formula, space group, system, method, volume [Å³/atom], experiment
SiP, "P3̄m1, no. 164", -, r²SCAN+rVV10, 20.7, "SiP (Cmc21): volume 20.64 Å³/atom (293 K, diffraction)"
ScₓMg₁₋ₓB₂ (x = 0.25), "P6/mmm, no. 191", substitutionally disordered alloy, r2SCAN meta-GGA, 9.7, -
Ba₂TiOF₆, "Cc, no. 9", -, r2SCAN meta-GGA, 15.4, volume 15.49 Å³/atom (diffraction)
TiMoN2, Pmmn, -, r2SCAN meta-GGA, 9.7, -
FeSi0.733Ti0.267, Pm-3m, random alloy, r2SCAN meta-GGA, 10.8, -
MgSi0.5Ge0.5P2, I-42d, random alloy, r2SCAN meta-GGA, 21.4, -
Ca4Ir0.5Pd0.5O6, R-3c, random alloy, r2SCAN meta-GGA, 12.7, -
MgₓY₁₋ₓS (x = 0.5), "Fm3̄m, no. 225", substitutionally disordered alloy, r2SCAN meta-GGA, 19.6, -
TiAl₁₋ₓGaₓ (x = 0.5), "P4/mmm, no. 123", substitutionally disordered alloy, r2SCAN meta-GGA, 15.7, -
MgₓZn₁₋ₓTe (x = 0.244), "F4̄3m, no. 216", substitutionally disordered alloy, r²SCAN+rVV10, 29.4, -
LaLuₓSc₁₋ₓO₃ (x = 0.375), "Pnma, no. 62", substitutionally disordered alloy, r2SCAN meta-GGA, 13.8, -
AlVTe2O8, P21/c, -, r²SCAN+rVV10, 12.7, "volume 13.05 Å³/atom (298 K, diffraction)"